With r²SCAN, we obtain for PdTi (space group P4/mmm, tetragonal) a volume of 15.4 A^3/atom. Experiment gives PdTi (Pm-3m) a volume of 16.08 Å³/atom (diffraction).